Computed values

We ran PBE+SOC on SnSi2O6 (C2) and found that its me* is 0.61 m_e.
As measured, Si0.5Ge0.5 (diamond-type random alloy, Fd-3m) has a highest zone-centre phonon of 490 cm⁻¹ (film, 300 K, Raman scattering). We ran Tersoff (force field) on trigonal ordered Si0.5Ge0.5 (P-3m1) (biaxial ε∥ = +0.8%, (11-20) plane) (remark: without LO-TO splitting) and found that its highest phonon wavenumber at q = 0 (without LO–TO splitting) is 501 cm-1.
We ran r²SCAN on zinc-blende TaN (F-43m) and found that its DOS within ~0.2 eV of EF is 0.597 states/eV per atom and its average Fermi velocity is 3.937 10⁵ m/s.
In the lab, CdSe (F-43m) shows a Young's modulus of 53 GPa (film, on GaSb (211)B substrate, nanoindentation). In the lab, CdSe (P63mc) shows a shear modulus of 15.3 GPa. When zinc-blende CdSe (F-43m) is calculated with PBEsol, the G_VRH is 15.30 GPa, the Hill-averaged Young's modulus is 41.82 GPa, the C11 is 63.93 GPa, the C12 is 46.70 GPa and the C44 is 22.47 GPa.